PBE predicts that InAl<sub>2</sub>Sb<sub>3</sub> in Imm2 has a K<sub>0</sub> of 45 GPa. MACE-MPA-0 (machine-learned potential) predicts that W<sub>2</sub>IrPt in Pmm2 has a K<sub>0</sub> of 349 GPa. Measurements on Fe (Im-3m) find a bulk modulus of 168.3 GPa (300 K). r2SCAN predicts that hcp iron in P6<sub>3</sub>/mmc has a K<sub>0</sub> of 324 GPa. PBE gives SiGe in P-3m1 a K<sub>0</sub> of 74 GPa. r2SCAN gives Mg<sub>2</sub>SnSiN<sub>4</sub> in I-4 a K<sub>0</sub> of 158 GPa. In the lab, NaH (Fm-3m) shows a bulk modulus of 19.4 GPa (powder, high-pressure X-ray diffraction). rev-vdW-DF2 predicts that NaH (sodium hydride) in Fm-3m has a K<sub>0</sub> of 23 GPa. SevenNet-l3i5 (machine-learned potential) gives Al<sub>3</sub>As<sub>2</sub>Sb in I-4m2 a K<sub>0</sub> of 60 GPa. PET-OMat-S (machine-learned potential) predicts that TiPdSi4 in R-3m has a K<sub>0</sub> of 114 GPa. PBE gives Cs<sub>2</sub>TaNbO<sub>6</sub> in Fm-3m a K<sub>0</sub> of 170 GPa. PET-OMat-S (machine-learned potential) predicts that Co<sub>4</sub>GeSi<sub>3</sub> in Pm has a K<sub>0</sub> of 175 GPa. PBEsol predicts that MgZnO<sub>2</sub> in Cm has a K<sub>0</sub> of 133 GPa. r2SCAN+rVV10 predicts that RbAu (rubidium auride) in Pm-3m (constrained to the CsAu lattice) has a K<sub>0</sub> of 10 GPa. rigid-ion Morse (force field) gives Ca<sub>2</sub>ZrTiO<sub>6</sub> in P4mm a K<sub>0</sub> of 154 GPa. SevenNet-0+D3(BJ) (machine-learned potential) predicts that RbBF<sub>4</sub> (rubidium tetrafluoroborate) in Cmcm has a K<sub>0</sub> of 15 GPa. Experimentally, Pt (Fm-3m) has a bulk modulus of 278.3 GPa (300 K). r2SCAN predicts that fcc platinum has a K<sub>0</sub> of 264 GPa. PET-MAD-S 1.6 (machine-learned potential) predicts that PbSi<sub>2</sub>CGe<sub>2</sub> in P3m1 has a K<sub>0</sub> of 79 GPa.